Computed values

| Crystal | Space group | System | expt. | Theory | Remark | Result |
|---|---|---|---|---|---|---|
| thallium antimony ditelluride | R-3m | - | a = 4.439, c = 23.2 Å (F5_1), density = 7.26 g/cm³ | PBE | - | lattice constant a 4.498 Å; lattice constant c 23.83 Å; density 6.937 g/cm³; mean distance to the nearest neighbour 3.195 Å |
| copper niobium oxide CuNbO3 | R-3c | - | - | PBE | - | lattice constant a 5.211 Å; lattice constant c 14.39 Å; density 6.019 g/cm³; mean distance to the nearest neighbour 1.999 Å; shortest distance from O to its first shell of neighbours 1.994 Å; longest distance from O to its first shell of neighbours 2.019 Å |
| CdHgAsCl | P3m1 | 0.5 GPa | - | PBE | - | lattice constant a 4.521 Å; lattice constant c 7.043 Å; density 5.639 g/cm³; mean distance to the nearest neighbour 2.627 Å; shortest distance from Hg to its first shell of neighbours 2.531 Å; longest distance from Hg to its first shell of neighbours 2.531 Å |
| Eu5BGe3 | P6_3/mcm | - | - | PBE+U | - | lattice constant a 9.306 Å; lattice constant c 6.763 Å |
| WGeSi | Cm | uniaxially strained by +2% along [010] | - | r2SCAN | - | lattice constant a 12.20 Å; lattice constant b 4.717 Å; lattice constant c 4.599 Å; density 10.90 g/cm³; mean distance to the nearest neighbour 2.612 Å; shortest distance from W to its first shell of neighbours 2.611 Å |
| CuSbCl2I2 | P3m1 | - | - | PBE+D3(BJ) | - | lattice constant a 4.146 Å; lattice constant c 11.22 Å; density 5.072 g/cm³; mean distance to the nearest neighbour 2.804 Å; longest distance from Cu to its first shell of neighbours 2.818 Å |
| chromium(III) nitride | I4/mmm | - | CrN (fcc, Fm-3m): density = 6.14 g/cm³ | LDA | - | lattice constant a 2.844 Å; lattice constant c 4.010 Å; density 6.759 g/cm³; mean distance to the nearest neighbour 2.005 Å; shortest distance from N to its first shell of neighbours 2.005 Å; longest distance from N to its first shell of neighbours 2.011 Å |
| ordered MgGa0.5Al1.5O4 | Cm | uniaxially strained by +2.4% along [010] | - | PBEsol | - | lattice constant a 16.83 Å; lattice constant b 3.188 Å; lattice constant c 5.319 Å; density 3.835 g/cm³; mean distance to the nearest neighbour 1.900 Å; shortest distance from O to its first shell of neighbours 1.764 Å |
| barium yttrium copper sulfide Ba2YCu5S6 | C2/m | (100)-plane biaxial strain: -0.75% | - | PBE | - | lattice constant a 13.97 Å; lattice constant b 4.020 Å; lattice constant c 10.18 Å; density 5.078 g/cm³; mean distance to the nearest neighbour 2.447 Å; shortest distance from Y to its first shell of neighbours 2.722 Å |
| WVO4 | P21/c | +0.8% biaxial strain in the (010) plane | - | PBE | - | lattice constant a 5.614 Å; lattice constant b 4.688 Å; lattice constant c 5.655 Å; density 7.454 g/cm³; mean distance to the nearest neighbour 1.969 Å; shortest distance from W to its first shell of neighbours 1.948 Å |
| lithium manganese fluoride Li2MnF4 | Cmmm | (001)-plane biaxial strain: +1% | - | PBEsol | - | lattice constant a 5.794 Å; lattice constant b 8.685 Å; lattice constant c 3.146 Å; density 3.038 g/cm³; mean distance to the nearest neighbour 1.898 Å; shortest distance from Li to its first shell of neighbours 1.842 Å |
| 3R-gallium monoselenide | - | (0001)-plane biaxial strain: -0.75% | unstrained GaSe (hexagonal (lamellar)): density = 5.01 g/cm³; unstrained GaSe (γ (3R), R3m): a = 3.755, c = 23.91 Å | PBE+D3(BJ) | - | lattice constant a 3.751 Å; lattice constant c 23.91 Å; density 5.083 g/cm³; mean distance to the nearest neighbour 2.462 Å; shortest distance from Se to its first shell of neighbours 2.474 Å; longest distance from Se to its first shell of neighbours 2.475 Å |
| Na2CaOF2 | P4/mmm | - | - | PBEsol | - | lattice constant a 4.647 Å; lattice constant c 4.555 Å; density 2.365 g/cm³; mean distance to the nearest neighbour 2.277 Å; shortest distance from O to its first shell of neighbours 2.277 Å; longest distance from O to its first shell of neighbours 2.323 Å |
| copper lead tin sulfide Cu2PbSnS5 | P3m1 | - | - | rev-vdW-DF2 | - | lattice constant a 3.712 Å; lattice constant c 14.65 Å; density 5.827 g/cm³; mean distance to the nearest neighbour 2.535 Å |
| AlBN2 | Amm2 | - | - | rev-vdW-DF2 | doubtful | lattice constant a 5.602 Å |
| lanthanum scandium aluminum oxide LaScAl2O6 | Imm2 | 1.5 GPa | - | PBEsol | - | lattice constant a 5.278 Å; lattice constant b 7.377 Å; lattice constant c 5.206 Å; density 5.470 g/cm³; mean distance to the nearest neighbour 1.953 Å; shortest distance from O to its first shell of neighbours 1.868 Å |
| HgGeO3 | R32 | (0001)-plane biaxial strain: -1% | - | PBEsol | - | lattice constant a 5.449 Å; lattice constant c 13.57 Å; density 9.175 g/cm³; mean distance to the nearest neighbour 1.985 Å; shortest distance from Hg to its first shell of neighbours 2.184 Å; longest distance from Hg to its first shell of neighbours 2.184 Å |
| calcium aluminum manganese oxide Ca4Al2Mn2O11 | P4/mmm | - | - | PBE | not the ground state | lattice constant a 5.272 Å; lattice constant c 7.559 Å; density 3.952 g/cm³; mean distance to the nearest neighbour 1.988 Å |
| La3Sn4 | Cmcm | -1.5% uniaxial strain along [010] | La3Sn4 (Cmcm): a = 4.514, b = 11.904, c = 15.838 Å (single crystal, single-crystal X-ray diffraction, on the paper's own axes) | PBE | - | lattice constant a 4.608 Å; lattice constant b 11.81 Å; lattice constant c 16.07 Å; density 6.768 g/cm³; mean distance to the nearest neighbour 3.142 Å; shortest distance from La to its first shell of neighbours 3.207 Å |
| hexagonal close-packed titanium | - | (0001)-plane biaxial strain: -0.8% | unstrained Ti (P63/mmc): a = 2.95, c = 4.72 Å, density = 4.5 g/cm³ (298 K) | PBE | - | lattice constant a 2.915 Å; lattice constant c 4.680 Å; density 4.615 g/cm³; mean distance to the nearest neighbour 2.883 Å; shortest distance from Ti to its first shell of neighbours 2.883 Å; longest distance from Ti to its first shell of neighbours 2.915 Å |
| cobalt platinum nickel silicide CoPt3Ni2Si3 | I-4m2 | - | - | r2SCAN | - | lattice constant a 3.947 Å; lattice constant c 16.64 Å; density 10.84 g/cm³; mean distance to the nearest neighbour 2.395 Å |
| Ti4CrN5 | I4/m | - | - | r2SCAN | - | lattice constant a 6.680 Å; lattice constant c 4.228 Å; density 5.519 g/cm³; mean distance to the nearest neighbour 2.093 Å |
| CoPt2RuSi4 | Pm | at 6 GPa | - | r2SCAN | - | lattice constant a 5.394 Å; lattice constant b 3.272 Å; lattice constant c 6.085 Å; density 10.24 g/cm³; mean distance to the nearest neighbour 2.332 Å |
| Ga2B3P5 | Imm2 | +2.4% uniaxial strain along [001] | - | PBEsol | - | lattice constant a 3.397 Å; lattice constant b 17.05 Å; lattice constant c 5.095 Å; density 3.676 g/cm³; mean distance to the nearest neighbour 2.060 Å; shortest distance from P to its first shell of neighbours 1.994 Å |